crystal & symmetry & system & functional & remark & result & experimental value \\
\hline
KAg$_2$PS$_4$ & #121 & - & GGA-PBEsol & - & electron effective mass 0.23 m_e & - \\
TaNi6Al & P63/mmc & - & GGA-PBE & - & volume 11.8 Å³/atom & - \\
InGaAlSb3 & P3m1 & +1.5% biaxial strain in the (0001) plane & GGA-PBE & - & lowest optical phonon at the zone centre (negative if imaginary) 34.48 cm⁻¹ & - \\
Mn$_5$O$_8$ & #12 & +1% biaxial strain in the (001) plane & GGA-PBEsol & doubtful: this method may have relaxed the cell to another structure than the given one & lattice constant a 9.661 Å; lattice constant b 5.715 Å; lattice constant c 4.830 Å; density 5.091 g/cm³; mean distance to the nearest neighbour 1.888 Å; shortest distance from Mn to its first shell of neighbours 1.866 Å & Mn5O8 (C2/m): a = 10.372, b = 5.733, c = 4.86 Å (298 K, neutron powder diffraction, on the paper's own axes); unstrained Mn5O8 (monoclinic, C2/m): density 4.85 g/cm³ (293 K) \\
24R-carborundum & - & +0.75% uniaxial strain along [11-20] & GFN1-xTB (tight binding) & - & theoretical band gap 2.08 eV & unstrained SiC (24-layer polytype, R3m): band gap 2.73 eV (optical) \\
Be$_4$ReGa & #216 & +1% uniaxial strain along [111] & vdW-DF & - & density of states within about 0.2 eV of the Fermi level 0.539 states/eV per atom & - \\
InBNAs & P3m1 & - & GGA-PBEsol & - & shear modulus (Hill average) 65.01 GPa; Young's modulus (Hill average) 165.4 GPa; elastic constant C11 224.1 GPa; elastic constant C12 69.59 GPa; elastic constant C13 47.65 GPa; elastic constant C33 315.7 GPa & - \\
Ce2CoAgIn & Pmc21 & under biaxial strain of +1% in the (100) plane & MACE-MPA-0 (machine-learned potential) & - & energy relative to the unstrained cell 1.088 meV/atom; mean in-plane stress, positive in tension 0.760 GPa & - \\
GeBi$_3$SbTe$_7$ & #156 & - & DFT-LDA & doubtful: the gap is so narrow that the bands may be inverted & hole mass (harmonic mean over directions) 0.034 m_e & - \\
indium(II) sulfide & - & atomically thin sheet, -1.5% uniaxial strain in its plane, at right angles to a shortest lattice vector & DFT-LDA & - & electron affinity 4.74 eV & - \\
Al$_4$NPAs$_2$ & #8 & - & r²SCAN & - & lattice constant a 13.77 Å; lattice constant b 3.756 Å; lattice constant c 6.467 Å; density 3.390 g/cm³; mean distance to the nearest neighbour 2.165 Å; β of the conventional cell 117.6 ° & - \\
TlBiMo$_2$O$_6$ & #25 & +1.5% biaxial strain in the (100) plane & rev-vdW-DF2 & - & density of states within about 0.2 eV of the Fermi level 0.344 states/eV per atom; mean in-plane stress, positive in tension 4.613 GPa & - \\
HfPtS$_4$ & #10 & +2% uniaxial strain along [100] & GGA-PBE & - & theoretical smallest direct gap 0.958 eV & - \\
CuPbO2 & P4mm & - & vdW-DF-cx & doubtful: it relaxed to a cell whose proportions differ from the given one's by over 8% & formation energy -0.94 eV/atom & - \\
L12 scandium trialuminide & - & +1.5% biaxial strain in the (001) plane & GGA-PBE & - & volume 17.7 Å³/atom & - \\
CsAgF$_2$ & #123 & - & HSEsol & - & theoretical band gap 3.27 eV & - \\
NaFeN & P63mc & +1% biaxial strain in the (10-10) plane & GW (G₀W₀@LDA) & - & theoretical smallest direct gap 0.687 eV & - \\
CaPd$_2$As$_2$ & #139 & - & SevenNet-l3i5 (machine-learned potential) & without LO-TO splitting & highest zone-center phonon 238 cm-1 & - \\
ordered WS$_{0.75}$Se$_{1.25}$ & #8 & - & PBE+D3(BJ) & - & lattice constant a 25.72 Å; lattice constant b 3.232 Å; lattice constant c 5.595 Å; density 8.972 g/cm³; mean distance to the nearest neighbour 2.461 Å; β of the conventional cell 102.6 ° & - \\
Mn5Si3-type Y$_5$Si$_3$ & - & -0.5% uniaxial strain along [0001] & GGA-PBEsol & - & volume 23.8 Å³/atom & - \\
HfZr$_3$CN$_3$ & #160 & +0.5% uniaxial strain along [1-100] & r²SCAN & - & volume 12.2 Å³/atom & - \\
InB$_3$N$_3$Sb & #25 & - & revPBE+D3(BJ) & - & density of states within about 0.2 eV of the Fermi level 0.185 states/eV per atom & - \\
Ti$_2$V$_2$Mn$_2$FeCo & #99 & +2% uniaxial strain along [001] & AM05 & - & magnetic moment 0.06 μB/atom & - \\
SrHfTe$_6$ & - & atomically thin sheet, +1% biaxial strain in its plane & MACE-MPA-0 (machine-learned potential) & - & energy relative to the unstrained cell 2.091 meV/atom; mean in-plane stress, positive in tension 1.376 N/m & - \\
orthorhombic tridymite (silicon(IV) oxide) & #20 & - & GGA-PBEsol & - & theoretical band gap 5.42 eV & SiO2 (amorphous, fused silica): band gap 9.0 eV (298 K) \\
ordered Zn$_2$Sn$_{0.5}$Si$_{0.5}$O$_4$ & #82 & - & GGA-PBEsol & - & lattice constant a 7.149 Å; lattice constant c 6.743 Å; density 5.168 g/cm³; mean distance to the nearest neighbour 1.835 Å; shortest distance from Zn to its first shell of neighbours 1.931 Å; longest distance from Zn to its first shell of neighbours 2.001 Å & - \\
YSc$_2$N$_3$ & #164 & - & r²SCAN & - & formation energy -2.07 eV/atom & - \\
ordered Si$_{0.5}$Ge$_{2.5}$N$_4$ & #6 & -2.4% biaxial strain in the (001) plane & GGA-PBEsol & doubtful & hole mass (harmonic mean over directions) 3.359 m_e; energy relative to the unstrained cell 17.26 meV/atom & - \\
V$_3$Mn$_3$Ga$_2$N$_2$ & #115 & - & GGA-PBE & - & volume 11.6 Å³/atom & - \\
Zn2HfSnO6 & R3 & - & GGA-PBEsol & - & lowest optical phonon at the zone centre (negative if imaginary) 82.11 cm⁻¹; mean electronic relative permittivity 4.683; long-wavelength refractive index (mean over directions) 2.164; birefringence (extraordinary less ordinary index) -0.035 & - \\
AuAgSn$_2$ & #164 & - & PET-MAD-S 1.6 (machine-learned potential) & - & elastic constant C44 22.41 GPa; Poisson's ratio (Hill average) 0.350; longitudinal speed of sound in a polycrystal 3.096 km/s; transverse speed of sound in a polycrystal 1.485 km/s; elastic Debye temperature 174.3 K & - \\
InCu$_7$O$_4$ & #10 & - & MACE-MPA-0 (machine-learned potential) & without LO-TO splitting & highest zone-center phonon 590 cm-1 & - \\